With r²SCAN+rVV10, we obtain for strontium lanthanum platinum antimonide (SrLaPt2Sb2) (P-3m1) a volume of 26.1 Å³/atom.
Calculations on the Mg-La-Zn compound Mg4LaZn3 (P4/mmm) with DFT-PBEsol yield a volume of 21.9 Å³/atom.
Calculations on La2AsO2 (I4/mmm) with SevenNet-l3i5 (machine-learned potential) yield an elastic constant C44 of 19.37 GPa, a Poisson's ratio (Hill average) of 0.281, a longitudinal speed of sound in a polycrystal of 3.871 km/s, a transverse speed of sound in a polycrystal of 2.135 km/s and an elastic Debye temperature of 256.5 K.
With DFT-HSE06, we obtain for cesium lutetium silver bromide (Cs2LuAgBr6) (Fm-3m) a computed band gap of 4.28 eV.
Calculations on strontium calcium mercury germanide (SrCa3Hg2Ge2) (P-4m2) with SCAN yield a volume of 26.0 Å³/atom.
Measurements on FePt (CuAuI type, P4/mmm) find an ordered moment of 2.8 μB (for Fe, 300 K, ordered, moment parallel to c, neutron diffraction). With HSEsol, we obtain for the Fe-Pt compound FePt (Pmma) a density of states within about 0.4 eV of the Fermi level of 0.423 states/eV per atom and a largest spin moment on one atom of 3.554 μB.
With DFT-r2SCAN, we obtain for CsRbMg3SiAs4 (P2) (+3% shear strain between [010] and [100]) a mean distance to the nearest neighbour of 2.748 Å, a shortest distance from Mg to its first shell of neighbours of 2.602 Å and a longest distance from Mg to its first shell of neighbours of 3.062 Å.
With DFT-r2SCAN, we obtain for titanium vanadium molybdenum oxide (TiVMo2O6) (R3) (+3.6% biaxial strain in the (0001) plane, other dimensions held) (remark: doubtful: the cells may be in different spin or electronic states, so their differences needn't come from the stated change; without LO-TO splitting) a highest zone-center phonon frequency of 513 cm-1.
With SevenNet-0+D3(BJ) (machine-learned potential), we obtain for calcium palladium oxide (CaPdO3) (Cmcm) a formation energy of -1.56 eV/atom.
With DFT-HSE06, we obtain for La2Y2PSbBi2 (P2/m) (-1.2% biaxial strain in the (100) plane) a computed band gap of 0.00 eV.
With DFT-PBEsol, we obtain for CaCu2Al (P63/mmc) a density of states within about 0.2 eV of the Fermi level of 0.462 states/eV per atom, a shear modulus (Hill average) of 32.50 GPa, a Young's modulus (Hill average) of 82.49 GPa, an elastic constant C11 of 155.6 GPa, an elastic constant C12 of 56.94 GPa and an elastic constant C13 of 20.58 GPa.
With DFT (LDA), we obtain for AgCuCdSiSe4 (I-4) (remark: doubtful: the gap is so narrow that the bands may be inverted) a mean electron effective mass of 0.04 m_e.
Calculations on Na2LaScSeS3 (Pm) with MACE-MPA-0 (machine-learned potential) yield a bulk modulus of 40 GPa.
With optB88-vdW, we obtain for ruthenium tungsten nitride (RuWN) (Imma) a density of states within about 0.2 eV of the Fermi level of 0.628 states/eV per atom.
With DFT-r2SCAN, we obtain for In3P2Sb (Imm2) a density of 5.112 g/cm³, a mean distance to the nearest neighbour of 2.601 Å, a lattice constant a of 4.324 Å, a lattice constant b of 12.98 Å, a lattice constant c of 6.115 Å and a mean distance from the Sb site to its 4 nearest neighbours of 2.800 Å.
With DFT-r2SCAN, we obtain for Cd2Be2S3Se (R3m) (remark: without LO-TO splitting) a highest zone-center phonon frequency of 614 cm-1.
As measured, MgTi2O5 (alloy, Cmcm) has a band gap of 3.4 eV. Calculations on magnesium titanium oxide (MgTi2O5) (Pmmn) with evGW@r²SCAN yield a computed smallest direct gap of 6.750 eV.
Calculations on Pb2SnSTe2 (P3m1) (-1.6% biaxial strain in the (0001) plane) with DFT (LDA) (remark: without LO-TO splitting) yield a highest zone-center phonon frequency of 183 cm-1.
With DFT-r2SCAN, we obtain for magnesium aluminum bismuth oxide (Mg2AlBiO6) (R3) (remark: doubtful) a hole mass (harmonic mean over directions) of 1.936 m_e.
Measurements on unstrained Ga2O3 (β, C2/m) find a thermal conductivity of 21 W/(m K). Calculations on monoclinic Ga2O3 (-2.4% uniaxial strain along [100]) with DFT-PBEsol yield a lowest optical phonon at the zone centre (negative if imaginary) of 104.8 cm⁻¹, a mean lattice thermal conductivity at 300 K of 15.45 W/(m K) and a mean lattice thermal conductivity at 300 K with a single isotope of each element of 15.59 W/(m K).
With HLE17, we obtain for Ga2Al3N5 (R3m) a mean electron effective mass of 0.26 m_e.
Calculations on Sr2Ca2Mg2P2BiSb (Cm) with r²SCAN+D3(BJ)-ATM+SOC yield an energy of mixing from SrCaMgPSb and SrCaMgPBi in the Cmc21 structure of 0.708 meV/atom.
Calculations on cesium mercury indium fluoride (CsHgInF6) (P312) with DFT-r2SCAN yield a computed band gap of 3.68 eV.
Calculations on In3AlSb3As (Cm) (-1.5% uniaxial strain along [100], other dimensions held) with mBJ yield a computed band gap of 0.70 eV.